DFT-r2SCAN run on AlIn3P4 (P-43m) (remark: without LO-TO splitting) finished: highest zone-center phonon frequency = 394 cm-1
SevenNet-0 (machine-learned potential) run on lanthanum titanium gold silicide La2Ti3AuSi4 (P-4m2) finished: shear modulus (Hill average) = 34.98 GPa, Young's modulus (Hill average) = 94.67 GPa, elastic constant C11 = 132.9 GPa, elastic constant C12 = 88.61 GPa, elastic constant C13 = 89.83 GPa, elastic constant C33 = 173.6 GPa
DFT (LDA) run on Ga2NP (R3m) finished: volume = 15.3 Å³/atom
DFT-PBEsol run on ZrNF (F-43m), +1% uniaxial strain along [001], other dimensions held finished: static dielectric constant = 36.9
DFT-PBEsol run on SZO (SrZrO3) (Cmcm) finished: calculated smallest direct gap = 3.559 eV
DFT-r2SCAN run on yttrium manganese chromium oxide Y2MnCrO6 (P-6m2) finished: net magnetic moment = 0.70 μB/atom
DFT-PBE run on BaNi2GeSn (I4mm) finished: formation energy = -0.41 eV/atom
DFT (LDA) run on MoAsBr (R3m), at 0.5 GPa finished: volume = 19.1 Å³/atom
PET-OMat-S (machine-learned potential) run on VSiC2 (P63mc) finished: shear modulus (Hill average) = 80.89 GPa, Young's modulus (Hill average) = 212.6 GPa, elastic constant C11 = 337.5 GPa, elastic constant C12 = 108.3 GPa, elastic constant C13 = 123.2 GPa, elastic constant C33 = 333.9 GPa
DFT-PBEsol run on Ca2TiSnO6 (P4/mmm), at 4 GPa finished: volume = 11.9 Å³/atom
SevenNet-0 (machine-learned potential) run on hafnium niobium nitride HfNbN2 (P-6m2), -1% uniaxial strain along [11-20] finished: volume = 11.2 Å³/atom
PBE+D3(BJ) run on Na2TlIn intermetallic (F-43m) finished: formation energy = -0.21 eV/atom
DFT-r2SCAN run on magnesium zinc zirconium oxide MgZnZr4O10 (Amm2) (remark: without LO-TO splitting) finished: highest zone-center phonon frequency = 718 cm-1
DFT-PBEsol run on Sb2Te3 (Immm) finished: lattice constant a = 4.304 Å, lattice constant b = 6.238 Å, lattice constant c = 22.79 Å, density = 6.799 g/cm³, mean distance to the nearest neighbour = 3.068 Å; vs measured: Sb2Te3 (rhombohedral, R-3m): density = 6.5 g/cm³
DFT-PBEsol run on NiPt intermetallic (Imm2) finished: net magnetic moment = 0.47 μB/atom; vs measured: Ni0.5Pt0.5 (alloy, Fm-3m): saturation moment per atom = 0.22 μB (average moment per atom)
PBEsol+D3(BJ) run on GaS (R3m), +3.6% uniaxial strain along [0001] finished: mean electron effective mass = 0.44 m_e
DFT (LDA) run on calcium hafnium tin oxide Ca2HfSnO6 (I4mm), at 6 GPa finished: volume = 12.7 Å³/atom
DFT-PBEsol run on In6P3As2Sb (P-4m2), +4.5% shear strain between [100] and [001] finished: mean distance to the nearest neighbour = 2.588 Å, shortest distance from Sb to its first shell of neighbours = 2.745 Å, longest distance from Sb to its first shell of neighbours = 2.793 Å
HSEsol run on YSc2InN4 (Pmm2), +1.6% biaxial strain in the (001) plane finished: calculated smallest direct gap = 1.745 eV
DFT-PBE run on TaNbRu2 (P4/mmm), -3.6% biaxial strain in the (001) plane (remark: doubtful) finished: density of states within about 0.2 eV of the Fermi level = 0.781 states/eV per atom, energy relative to the unstrained cell = 40.77 meV/atom
GFN1-xTB (tight binding) run on alpha-Ga2O3 (R-3c), +3% biaxial strain in the (0001) plane finished: volume = 10.8 Å³/atom; vs measured: unstrained Ga2O3 (C2/m): volume = 10.44 Å³/atom (273 K, diffraction)
DFT-PBEsol run on lanthanum oxyselenide (La2O2Se) (P-3m1), +1% biaxial strain in the (10-10) plane, other dimensions held finished: calculated band gap = 2.27 eV
DFT-PBEsol run on palladium nickel silicide PdNiSi (F-43m) finished: volume = 14.1 Å³/atom
GFN1-xTB (tight binding) run on ordered W0.5Mo0.5Se2, two-dimensional structure, +2% biaxial strain in its plane finished: energy relative to the unstrained cell = 8.286 meV/atom, mean in-plane stress, positive in tension = 2.014 N/m
SCAN run on titanium niobium silicide TiNbSi2 (Pmmm) finished: formation energy = -0.45 eV/atom
PBE+D3(BJ) run on NbMoS3Se (P3m1) finished: formation energy = -0.99 eV/atom
DFT-PBEsol run on BaSi6N8 (Imm2), +5.4% shear strain between [001] and [010] finished: mean electron effective mass = 1.04 m_e
MS2 run on GST124 (GeSb2Te4), two-dimensional structure, -0.75% biaxial strain in its plane finished: energy relative to the unstrained cell = 1.113 meV/atom, mean in-plane stress, positive in tension = -0.915 N/m
DFT-r2SCAN run on hcp elemental silver, -3% biaxial strain in the (0001) plane finished: density of states within about 0.2 eV of the Fermi level = 0.267 states/eV per atom, mean Fermi velocity = 14.38 10⁵ m/s, mean in-plane stress, positive in tension = -5.772 GPa
PET-OMat-S (machine-learned potential) run on hafnium vanadium tungsten carbide Hf3VWC5 (R3m) finished: formation energy = -0.66 eV/atom
PET-OMAD-S (machine-learned potential) run on ordered Ga0.5Al0.5Sb (Pmc21) finished: lowest optical phonon at the zone centre (negative if imaginary) = 39.08 cm⁻¹
MACE-MPA-0 (machine-learned potential) run on Ga5As3Sb2 (Cm), -2.4% biaxial strain in the (001) plane finished: energy relative to the unstrained cell = 8.330 meV/atom, mean in-plane stress, positive in tension = -2.204 GPa